TiMn2 intermetallic [No. 227]
functional: DFT-PBE
shear modulus: 62.5 GPa
Young's modulus: 170 GPa
observed: TiMn2 (P63/mmc): Young's modulus 217 GPa (micro-indentation at room temperature)